When calcium magnesium dioxide [Pmmn] is calculated with DFT (LDA), the static permittivity is 21.0.

Measurements on unstrained CaO (phase not stated) find a static permittivity of 11.8 (granules). When burnt lime [P6_3/mmc] ((0001) biaxial strain, ε = +0.75%) is calculated with DFT (PBEsol), the static permittivity is 14.5.

In experiments on unstrained TiO2 (rutile, P42/mnm), the static permittivity is 173 (single crystal, along the principal crystal axis). We ran DFT (r2SCAN) on TiO2-II [Pbcn] (-0.5% biaxial strain in the (001) plane) and found that its static permittivity is 63.8.

When BiSbO4 (C2/c) is measured, the static permittivity is 20.1 (powder, dielectric measurement at 1 MHz). When bismuth antimonate [I4_1/a] is calculated with DFT (PBEsol), the static permittivity is 34.8.

We ran DFT (PBEsol) on LaLu3N2Se2F2 [Cm] (+1% biaxial strain in the (010) plane) and found that its static permittivity is 15.6.

We ran DFT (r2SCAN) on Al3InP2As2 [R3m] ((0001) biaxial strain, ε = +2%) and found that its static permittivity is 10.9.

We ran DFT (r2SCAN) on Cu2SrO2 [I4_1/amd] (+1% uniaxial strain parallel to [001]) and found that its static permittivity is 13.1.

When MgLuNO [P4/mmm] is calculated with DFT (r2SCAN) (remark: doubtful), the static permittivity is 43.2.